First-principles data

* 3R-MoS2: LDA volume 16.8 Å³/atom; vs measured: volume = 17.61 Å³/atom (diffraction)
* NiAs-type NiTe in No. 194: PBE volume 18.5 Å³/atom; vs measured: volume = 18.45 Å³/atom (diffraction)
* Ag3In in No. 164: rVV10 density of states within about 0.2 eV of the Fermi level 0.291 states/eV per atom, mean Fermi velocity 10.96 10⁵ m/s
* PtNiSi in Pm: r2SCAN density of states within about 0.2 eV of the Fermi level 0.216 states/eV per atom
* MoP in No. 187: MACE-MPA-0 (machine-learned potential) lowest optical phonon at the zone centre (negative if imaginary) 197.7 cm⁻¹
* AlB2-type TiB2 in No. 191: RPBE density of states within about 0.2 eV of the Fermi level 0.127 states/eV per atom
* hexagonal GaN: LDA theoretical smallest direct gap 1.947 eV; vs measured: band gap = 3.3 eV (298 K)
* GaBi in P4/mmm: PBE elastic Debye temperature 110.0 K
* BaPbSn2O6 in No. 25, -1% biaxial strain parallel to (100): PBE lattice constant a 4.203 Å, lattice constant b 8.245 Å, lattice constant c 4.134 Å, density 7.859 g/cm³, mean distance to the nearest neighbour 2.198 Å, shortest distance from Ba to its first shell of neighbours 2.889 Å
* MgCr2Te4 in No. 227, at p = 5 GPa: WC net moment 0.86 μB/atom
* ZrReSe3Te in No. 156, at p = 6 GPa: r2SCAN+rVV10 volume 21.8 Å³/atom
* YCu2InO4 in No. 164: MACE-MPA-0 (machine-learned potential) volume 15.3 Å³/atom
* CsCdI2Br in No. 47: PBEsol volume 37.6 Å³/atom
* ordered Ba0.25Sr0.75Pb in No. 8, +1% biaxial strain parallel to (001): PBE longest distance from Pb to its first shell of neighbours 3.863 Å, strain normal to the (001) plane -0.562 %
* Cd2AsCl in No. 166: WC density of states within about 0.2 eV of the Fermi level 0.211 states/eV per atom, mean Fermi velocity 5.675 10⁵ m/s
* BiFe3F12 in No. 229: r2SCAN theoretical gap between filled and empty bands at the mesh's k-points, which can be wider than the band gap (0 if under 0.1 eV) 1.50 eV